DFT results

compound; symmetry; method; V/N [Å3/atom]; lab value
MoSrO4; No. 141; r2SCAN+rVV10; 16.5; MoSrO4 (I41/a): volume = 14.59 Å³/atom (diffraction)